{"compound": "rhombohedral H6 Na3 O7 V1", "space_group": "R3, no. 146", "system": "neutral sodium vacancy defect, 34-atom cell", "method": "PBEsol", "remark": "doubtful", "total spin magnetic moment of the cell [μB]": 0.066, "largest on-site spin moment [μB]": 0.134}
{"compound": "Cu2TlTe2", "space_group": "I4/mmm", "system": "(100) surface, 3.9 Å film", "method": "PBE", "WF [eV]": 4.90}
{"compound": "hexagonal Mo1 N2 Ti1", "space_group": "P-6m2, no. 187", "method": "LDA", "electronic density of states near the Fermi level (within about 0.4 eV) [states/eV per atom]": 0.341}
{"compound": "WMo3Se8", "space_group": "Pmm2", "method": "PET-OMAD-S (machine-learned potential)", "remark": "doubtful: it includes the strain energy of another functional's geometry", "formation energy per atom [eV per atom]": -0.68}
{"compound": "(110)-oriented orthorhombic B2 Co1 Fe2 Ni1 surface", "space_group": "Fmm2, no. 42", "system": "5.4 Å film", "method": "PBE", "net magnetization [μ_B/atom]": 0.98}
{"compound": "triclinic C2 Li4 O1 S5", "space_group": "P1, no. 1", "method": "r2SCAN", "remark": "doubtful: it includes the strain energy of another functional's geometry", "excess enthalpy over a mechanical mixture of C2/c Li2CO3 and C2/c Li2CS3 [meV per atom]": 17.59}
{"compound": "half-Heusler ScPdSb", "space_group": "F-43m, no. 216", "method": "r2SCAN", "ν (Hill average)": 0.298, "longitudinal wave velocity of the polycrystalline aggregate [km/s]": 4.977, "polycrystalline transverse sound velocity [km/s]": 2.669, "Debye temperature from elastic constants [K]": 320.3}
{"compound": "monoclinic zirconia", "space_group": "P21/c, no. 14", "measured": "a = 5.145, b = 5.208 Å (monoclinic (baddeleyite), on the paper's own axes), density 5.89 g/cm³ (baddeleyite, specific gravity)", "method": "PBE", "cell length a [Å]": 5.193, "b lattice parameter [Å]": 5.248, "lattice constant c [Å]": 5.381, "mass per unit volume [g/cm^3]": 5.662, "avg. NN distance rNN [Å]": 2.096, "lattice angle β of the conventional cell [°]": 99.65}
{"compound": "(11-20)-oriented rhombohedral Co1 Ni1 Pt2 Si2 surface", "space_group": "R3m, no. 160", "system": "5.7 Å film", "method": "PBEsol", "surface energy γ [J m⁻²]": 2.14}
{"compound": "Zn4Te3Se", "space_group": "P-43m", "method": "PET-MAD-S 1.6 (machine-learned potential)", "formation energy per atom [eV per atom]": -0.65}
{"compound": "cubic Be1 P1 S4 Y3", "space_group": "P-43m, no. 215", "system": "phosphorus-site carbon, 1 in 4", "method": "PBE", "total spin magnetic moment of the cell [μB]": 1, "largest on-site spin moment [μB]": 0.161}
{"compound": "SnGeO4", "space_group": "P21/c", "system": "(001) surface, 9.9 Å film", "method": "HSE06@PBE", "theoretical Eg (direct) [eV]": 2.059}
{"compound": "(010)-oriented monoclinic Al1 B2 Ga1 N4 surface", "space_group": "Cm, no. 8", "system": "4.2 Å film", "method": "HSE06@PBE", "remark": "doubtful: differences from other cells or methods may come from unequal k-meshes, smearings or other settings", "VBM depth below vacuum [eV]": 6.23}
{"compound": "monoclinic Ag4 Ge1 Mg2 Si1 Te8", "space_group": "C2, no. 5", "method": "PBEsol", "mass per unit volume [g/cm^3]": 5.436, "avg. NN distance rNN [Å]": 2.641, "cell length a [Å]": 8.893, "b lattice parameter [Å]": 12.36, "lattice constant c [Å]": 8.899, "lattice angle β of the conventional cell [°]": 90.01}
{"compound": "tetragonal Ge2 Hf1 O8 Zr1", "space_group": "I-4m2, no. 119", "system": "germanium-site antimony (site 1 of 2), 1 in 6", "method": "LAK", "remark": "doubtful: it includes the strain energy of another functional's geometry", "energy of substitution [eV]": 3.41}
{"compound": "Si2SnGeO8", "space_group": "Cmm2", "system": "neutral Si vacancy (site 2 of 2), 24-atom cell", "method": "HSE03", "theoretical largest spacing between adjacent energy levels near the Fermi level [eV]": 2.386, "theoretical energy gap between occupied and unoccupied states [eV]": 0.434, "total spin magnetic moment of the cell [μB]": 4, "largest on-site spin moment [μB]": 0.687}
{"compound": "(10-10)-oriented B4 magnesium oxide surface", "system": "11.5 Å film", "measured": "MgO (Fm-3m): mean surface energy 1.04 J/m² (total surface energy, extrapolated to 0 K, heat of solution)", "method": "PBE", "surface energy γ [J m⁻²]": 1.30}
{"compound": "monoclinic Al4C3 (aluminum carbide)", "space_group": "C2/m, no. 12", "system": "neutral carbon vacancy defect (5-fold site), under +1.2% of biaxial strain in the (11-20) plane, 28-atom cell, Al-rich", "method": "PBE", "E_form [eV]": 2.52}
{"compound": "La2GaAlO6", "space_group": "R-3", "system": "(11-20) surface, 8.1 Å film", "method": "PBE+D3(BJ)", "CBM depth below vacuum [eV]": 2.86}
{"compound": "(100)-oriented monoclinic C6 Ta5 V1 surface", "space_group": "C2/m, no. 12", "system": "13.2 Å film", "method": "PBE", "WF [eV]": 3.66}
{"compound": "monoclinic Br2 Nb1 S1 Se1", "space_group": "Cm, no. 8", "method": "PBE+D3(BJ)", "remark": "doubtful", "static k value": 7.6}
{"compound": "rhombohedral LiH (lithium hydride)", "space_group": "R-3m, no. 166", "system": "lithium-site lead, under -2.4% of biaxial strain in the (111) plane, 1 in 16", "method": "PBE", "remark": "doubtful: it includes the strain energy of another functional's geometry", "energy of substitution [eV]": 5.10}
{"compound": "trigonal As1 Ga1 In1 N1", "space_group": "P3m1, no. 156", "method": "PBE", "remark": "doubtful", "average Fermi velocity [10⁵ m/s]": 3.487}
{"compound": "monoclinic CrPS4 (chromium thiophosphate)", "space_group": "C2/m, no. 12", "system": "free-standing 2D crystal, 2 layers", "method": "HSE03", "CBM depth below vacuum [eV]": 4.64}
{"compound": "(100)-oriented orthorhombic As1 P1 Ru2 surface", "space_group": "Pmn21, no. 31", "system": "4.8 Å film", "method": "PBEsol", "avg. NN distance rNN [Å]": 2.326, "height difference between the highest and lowest nuclei in the film [Å]": 3.558, "minimum nearest-neighbour distance [Å]": 2.264}
{"compound": "monoclinic S3 Si1 Zn1", "space_group": "Cc, no. 9", "method": "PBEsol", "cell length a [Å]": 6.188, "b lattice parameter [Å]": 11.11, "lattice constant c [Å]": 6.053, "mass per unit volume [g/cm^3]": 3.104, "avg. NN distance rNN [Å]": 2.138, "lattice angle β of the conventional cell [°]": 102.8}
{"compound": "(111)-oriented vacancy-ordered double perovskite rubidium hexabromostannate surface", "space_group": "Fm-3m, no. 225", "system": "6.1 Å film", "method": "PBEsol", "theoretical Eg (direct) [eV]": 1.705}
{"compound": "rhombohedral Bi2 Se1 Te2", "space_group": "R-3m, no. 166", "system": "free-standing 2D crystal, 2 layers", "method": "PBE+D3(BJ)", "cleaving energy [J m⁻²]": 0.44}
{"compound": "trigonal Ga1 In1 S2", "space_group": "P3m1, no. 156", "method": "PBE+D3(BJ)", "theoretical energy gap [eV]": 0.94}
{"compound": "Ta3NbC4", "space_group": "Cmmm", "method": "rSCAN", "electronic density of states near the Fermi level (within about 0.4 eV) [states/eV per atom]": 0.311}
{"compound": "tetragonal ZrTiO4 (zirconium titanate)", "space_group": "I-4m2, no. 119", "method": "r2SCAN", "excess enthalpy over a mechanical mixture of I41/amd TiO2 and I41/amd ZrO2 [meV per atom]": 31.95}
{"compound": "(100)-oriented B11 TiAg surface", "system": "5.8 Å film", "method": "PBE", "avg. NN distance rNN [Å]": 2.772, "height difference between the highest and lowest nuclei in the film [Å]": 4.366, "minimum nearest-neighbour distance [Å]": 2.687}